Calculated properties

Mn5Ga3 (space group I4/mcm) / GGA-PBEsol / lowest zone-centre optic mode frequency (negative when imaginary): -50.81 cm-1
Ti2Zn3Al3 (space group Pmmm) / HSE06 / density of states within about 0.2 eV of the Fermi energy: 0.259 states/eV per atom
Sc6SnGeS4 (space group C2/m), -1% uniaxial strain along [010] / HSE06 / density of states within about 0.4 eV of the Fermi energy: 0.402 states/eV per atom
GaAl4P4Bi (space group R3m) / GGA-PBEsol / cell volume per atom: 22.2 Å³/atom
Ru4IrPtNi2Al8 (space group Fmm2) / r²SCAN / reflectance at 589 nm: 49.97 % / real part of the complex refractive index at 589 nm: 2.609 / optical extinction coefficient at a wavelength of 589 nm: 2.799 / real part of the complex refractive index at 193 nm: 2.275 / optical extinction coefficient at a wavelength of 193 nm: 1.596
Cr6Al2GaB6 (space group C2/m) / r²SCAN / a: 6.531 Å / cell parameter along the b axis: 10.98 Å / c: 4.125 Å / mass per unit volume: 5.932 g/cm³ / average nearest-neighbour interatomic distance: 2.011 Å / β (conventional cell): 108.7 deg
MgCd3S2Se2 (space group R3m) / PBEsol+D3(BJ) / bulk modulus K: 60 GPa
HfMoWN3 (space group Imm2) / PET-OMat-S (machine-learned potential) / cell volume per atom: 11.3 Å³/atom
Sr3Zn4Si2 (space group C2/m) / optB88-vdW / density of states within about 0.2 eV of the Fermi energy: 0.484 states/eV per atom
Co3P2O8 (space group P-1) / HSE06 (remark: doubtful: the cell isn't fully relaxed) / maximum site-projected spin moment: 2.692 Bohr magnetons [expt.: Co3P2O8 (P21/c): ordered moment = 3.49 μB (single crystal, for Co, 4.2 K, single-crystal neutron diffraction)]
CoAg3Ti3Al (space group C222) / GGA-PBEsol / net magnetic moment μ: 0.22 μB per atom
Ag10Te4SeS (space group C2), at 1.5 GPa / r²SCAN / longest center-to-vertex distance in the Te coordination polyhedron: 3.110 Å / (V − V_0)/V_0: -4.131 %
NaRhSe2 (space group R-3m) / PET-OMat-S (machine-learned potential) / ΔE_f: -0.68 eV atom⁻¹
Sm2ZnSi (space group P4/mmm) / rVV10+U / average Fermi velocity: 3.814 10⁵ m/s / spin polarization around the Fermi energy: 18.65 % / maximum site-projected spin moment: 5.852 Bohr magnetons
RuO4 (space group C2/c), -1.5% uniaxial strain along [100] / r2SCAN+D3(BJ) / computed E_g (direct): 2.646 eV
CuAgSiSSe2 (space group P2_1) / r²SCAN / cell volume per atom: 21.3 Å³/atom